According to hybrid DFT (HSE06), tetragonal O₆PbSnTi₂ (#107) has an absorption edge at α = 10 μm⁻¹ of 3.697 eV, a R at 589 nm of 15.94 %, a real part of the complex refractive index at 589 nm of 2.329, an extinction coefficient at 589 nm of 0.000, a real part of the complex refractive index at 193 nm of 2.715 and an extinction coefficient at 193 nm of 0.975.
At the HSE06+D3(BJ) level, monoclinic Cl₄Cu (#12) shows an absorption edge at α = 10 μm⁻¹ of 3.546 eV, a R at 589 nm of 9.046 %, a real part of the complex refractive index at 589 nm of 1.860, an extinction coefficient at 589 nm of 0.000, a real part of the complex refractive index at 193 nm of 1.567 and an extinction coefficient at 193 nm of 0.425.
At the DFT (r2SCAN) level, Zn4As7P (P1) shows an absorption edge at α = 10 μm⁻¹ of 1.951 eV, a R at 589 nm of 37.71 %, a real part of the complex refractive index at 589 nm of 4.063, an extinction coefficient at 589 nm of 0.675, a real part of the complex refractive index at 193 nm of 1.616 and an extinction coefficient at 193 nm of 2.498.
According to DFT (r2SCAN), Cu4TiTe4 (I-42m) has an absorption edge at α = 10 μm⁻¹ of 1.507 eV, a R at 589 nm of 46.14 %, a real part of the complex refractive index at 589 nm of 3.623, an extinction coefficient at 589 nm of 2.353, a real part of the complex refractive index at 193 nm of 1.750 and an extinction coefficient at 193 nm of 1.604.
According to LAK, orthorhombic AgH₄KTl₂ (#44) has an absorption edge at α = 10 μm⁻¹ of 2.472 eV, a R at 589 nm of 27.05 %, a real part of the complex refractive index at 589 nm of 3.147, an extinction coefficient at 589 nm of 0.241, a real part of the complex refractive index at 193 nm of 1.223 and an extinction coefficient at 193 nm of 1.216.
According to PBE0, cubic PRhS (#198) has an absorption edge at α = 10 μm⁻¹ of 3.273 eV, a R at 589 nm of 34.54 %, a real part of the complex refractive index at 589 nm of 3.851, an extinction coefficient at 589 nm of 0.000, a real part of the complex refractive index at 193 nm of 2.214 and an extinction coefficient at 193 nm of 2.491.
According to LAK, zincblende scandium nitride has an absorption edge at α = 10 μm⁻¹ of 3.179 eV, a R at 589 nm of 19.98 %, a real part of the complex refractive index at 589 nm of 2.616, an extinction coefficient at 589 nm of 0.000, a real part of the complex refractive index at 193 nm of 2.883 and an extinction coefficient at 193 nm of 1.950. Experimentally, ScN (Fm-3m) has a refractive index of 2.46.
According to MN12-SX, orthorhombic AgGaMg₂S₄ (#42) has an absorption edge at α = 10 μm⁻¹ of 4.240 eV, a R at 589 nm of 14.80 %, a real part of the complex refractive index at 589 nm of 2.251, an extinction coefficient at 589 nm of 0.000, a real part of the complex refractive index at 193 nm of 2.701 and an extinction coefficient at 193 nm of 1.008.
According to sX-LDA, BeHg2PbS4 (P-42m) has an absorption edge at α = 10 μm⁻¹ of 2.051 eV, a R at 589 nm of 29.86 %, a real part of the complex refractive index at 589 nm of 3.299, an extinction coefficient at 589 nm of 0.576, a real part of the complex refractive index at 193 nm of 1.791 and an extinction coefficient at 193 nm of 1.436.
According to DFT (r2SCAN), Ag3ScAl2O6 (C2/m) has an absorption edge at α = 10 μm⁻¹ of 3.274 eV, a R at 589 nm of 18.25 %, a real part of the complex refractive index at 589 nm of 2.492, an extinction coefficient at 589 nm of 0.002, a real part of the complex refractive index at 193 nm of 1.153 and an extinction coefficient at 193 nm of 1.039.
According to r²SCANh, monoclinic GeMgO₃Sn (#8) has an absorption edge at α = 10 μm⁻¹ of 3.218 eV, a R at 589 nm of 15.86 %, a real part of the complex refractive index at 589 nm of 2.323, an extinction coefficient at 589 nm of 0.000, a real part of the complex refractive index at 193 nm of 1.786 and an extinction coefficient at 193 nm of 1.206.
At the DFT (r2SCAN) level, orthorhombic Ca₂MgTe₃ (#71) shows an absorption edge at α = 10 μm⁻¹ of 3.269 eV, a R at 589 nm of 22.89 %, a real part of the complex refractive index at 589 nm of 2.834, an extinction coefficient at 589 nm of 0.000, a real part of the complex refractive index at 193 nm of 1.554 and an extinction coefficient at 193 nm of 2.378.
According to DFT (PBEsol), triclinic Bi₄O₇ (#2) has an absorption edge at α = 10 μm⁻¹ of 1.855 eV, a R at 589 nm of 25.86 %, a real part of the complex refractive index at 589 nm of 2.872, an extinction coefficient at 589 nm of 0.709, a real part of the complex refractive index at 193 nm of 2.180 and an extinction coefficient at 193 nm of 1.786.
At the DFT (r2SCAN) level, ZnAg2SiS4 (Fmm2) shows an absorption edge at α = 10 μm⁻¹ of 3.370 eV, a R at 589 nm of 20.52 %, a real part of the complex refractive index at 589 nm of 2.652, an extinction coefficient at 589 nm of 0.094, a real part of the complex refractive index at 193 nm of 2.336 and an extinction coefficient at 193 nm of 1.413.
According to hybrid DFT (HSE06), tetragonal BaCu₂O₂ (#141) has an absorption edge at α = 10 μm⁻¹ of 3.667 eV, a R at 589 nm of 15.95 %, a real part of the complex refractive index at 589 nm of 2.330, an extinction coefficient at 589 nm of 0.000, a real part of the complex refractive index at 193 nm of 1.618 and an extinction coefficient at 193 nm of 1.131.
At the DFT (PBEsol) level, monoclinic barium aluminate (#11) shows an absorption edge at α = 10 μm⁻¹ of 4.879 eV, a R at 589 nm of 10.80 %, a real part of the complex refractive index at 589 nm of 1.979, an extinction coefficient at 589 nm of 0.000, a real part of the complex refractive index at 193 nm of 2.357 and an extinction coefficient at 193 nm of 0.349. In the lab, BaAl2O4 (P63) shows a refractive index of 1.683 (at 589 nm).
According to hybrid DFT (HSE06), monoclinic ordered GeSe₀.₂₅Te₀.₇₅ (#6) (remark: doubtful) has an absorption edge at α = 10 μm⁻¹ of 0.868 eV, a R at 589 nm of 71.69 %, a real part of the complex refractive index at 589 nm of 4.727, an extinction coefficient at 589 nm of 5.829, a real part of the complex refractive index at 193 nm of 1.268 and an extinction coefficient at 193 nm of 2.419.
According to r²SCAN+rVV10, monoclinic HSSeV (#6) has an absorption edge at α = 10 μm⁻¹ of 2.022 eV, a R at 589 nm of 48.32 %, a real part of the complex refractive index at 589 nm of 5.458, an extinction coefficient at 589 nm of 0.737, a real part of the complex refractive index at 193 nm of 1.004 and an extinction coefficient at 193 nm of 1.871.
According to DFT (r2SCAN), monoclinic CsCuSe₃Ti (#11) has an absorption edge at α = 10 μm⁻¹ of 1.293 eV, a R at 589 nm of 31.57 %, a real part of the complex refractive index at 589 nm of 2.889, an extinction coefficient at 589 nm of 1.328, a real part of the complex refractive index at 193 nm of 1.878 and an extinction coefficient at 193 nm of 1.384.
At the rSCAN level, orthorhombic FeIn₁₂Os₃ (#38) shows an absorption edge at α = 10 μm⁻¹ of 1.018 eV, a R at 589 nm of 46.81 %, a real part of the complex refractive index at 589 nm of 4.770, an extinction coefficient at 589 nm of 1.605, a real part of the complex refractive index at 193 nm of 0.933 and an extinction coefficient at 193 nm of 2.507.
According to HSEsol, ullmannite-type IrSbSe (P213) has an absorption edge at α = 10 μm⁻¹ of 2.304 eV, a R at 589 nm of 43.13 %, a real part of the complex refractive index at 589 nm of 4.820, an extinction coefficient at 589 nm of 0.179, a real part of the complex refractive index at 193 nm of 1.918 and an extinction coefficient at 193 nm of 2.554.
According to HSEsol, rhombohedral ordered OsSi₀.₇₅Ge₀.₂₅ (#146) has an absorption edge at α = 10 μm⁻¹ of 1.540 eV, a R at 589 nm of 43.62 %, a real part of the complex refractive index at 589 nm of 4.686, an extinction coefficient at 589 nm of 0.958, a real part of the complex refractive index at 193 nm of 3.429 and an extinction coefficient at 193 nm of 1.952.
At the DSH level, TeSeO4 (Ima2) shows an absorption edge at α = 10 μm⁻¹ of 5.051 eV, a R at 589 nm of 11.52 %, a real part of the complex refractive index at 589 nm of 2.027, an extinction coefficient at 589 nm of 0.000, a real part of the complex refractive index at 193 nm of 2.238 and an extinction coefficient at 193 nm of 1.030.
According to TASK, cubic cadmium oxide (#223) has an absorption edge at α = 10 μm⁻¹ of 3.042 eV, a R at 589 nm of 9.460 %, a real part of the complex refractive index at 589 nm of 1.812, an extinction coefficient at 589 nm of 0.314, a real part of the complex refractive index at 193 nm of 1.616 and an extinction coefficient at 193 nm of 0.300. As measured, CdO (Fm-3m) has a refractive index of 2.49 (at 671 nm, lithium light).
According to HSE12s, triclinic Al₂Rb₂S₃Se (#1) has an absorption edge at α = 10 μm⁻¹ of 5.141 eV, a R at 589 nm of 10.55 %, a real part of the complex refractive index at 589 nm of 1.962, an extinction coefficient at 589 nm of 0.000, a real part of the complex refractive index at 193 nm of 2.728 and an extinction coefficient at 193 nm of 0.950.
According to DFT (PBEsol), monoclinic As₂BaGeSr (#4) has an absorption edge at α = 10 μm⁻¹ of 1.218 eV, a R at 589 nm of 41.33 %, a real part of the complex refractive index at 589 nm of 3.683, an extinction coefficient at 589 nm of 1.783, a real part of the complex refractive index at 193 nm of 1.266 and an extinction coefficient at 193 nm of 2.008.
According to r²SCAN-L, monoclinic Ag₂GeMgSe₄ (#5) has an absorption edge at α = 10 μm⁻¹ of 1.806 eV, a R at 589 nm of 28.77 %, a real part of the complex refractive index at 589 nm of 2.755, an extinction coefficient at 589 nm of 1.170, a real part of the complex refractive index at 193 nm of 2.099 and an extinction coefficient at 193 nm of 1.955.
According to hybrid DFT (HSE06), tetragonal B₂CS (#122) has an absorption edge at α = 10 μm⁻¹ of 5.098 eV, a R at 589 nm of 20.45 %, a real part of the complex refractive index at 589 nm of 2.651, an extinction coefficient at 589 nm of 0.000, a real part of the complex refractive index at 193 nm of 3.643 and an extinction coefficient at 193 nm of 0.504.
At the DFT (PBEsol) level, a neutral oxygen self-interstitial in cubic zinc oxide (#223) (cell size N_atoms = 24) shows an absorption edge at α = 10 μm⁻¹ of 2.919 eV, a R at 589 nm of 12.15 %, a real part of the complex refractive index at 589 nm of 2.020, an extinction coefficient at 589 nm of 0.277, a real part of the complex refractive index at 193 nm of 1.910 and an extinction coefficient at 193 nm of 0.405.
At the HLE16 level, monoclinic Ge₄SSeTe₂ (#8) (remark: doubtful) shows an absorption edge at α = 10 μm⁻¹ of 0.925 eV and a real part of the complex refractive index at 589 nm of 4.513.
According to hybrid DFT (HSE06), monoclinic Ag₄GeHg₂S₈Si (#6) has an absorption edge at α = 10 μm⁻¹ of 3.156 eV, a R at 589 nm of 19.74 %, a real part of the complex refractive index at 589 nm of 2.591, an extinction coefficient at 589 nm of 0.136, a real part of the complex refractive index at 193 nm of 2.397 and an extinction coefficient at 193 nm of 1.252.
At the DFT (r2SCAN) level, monoclinic Ag₃AuCa₂S₈Si₂ (#3) shows an absorption edge at α = 10 μm⁻¹ of 2.979 eV, a R at 589 nm of 21.54 %, a real part of the complex refractive index at 589 nm of 2.731, an extinction coefficient at 589 nm of 0.053, a real part of the complex refractive index at 193 nm of 2.180 and an extinction coefficient at 193 nm of 1.658.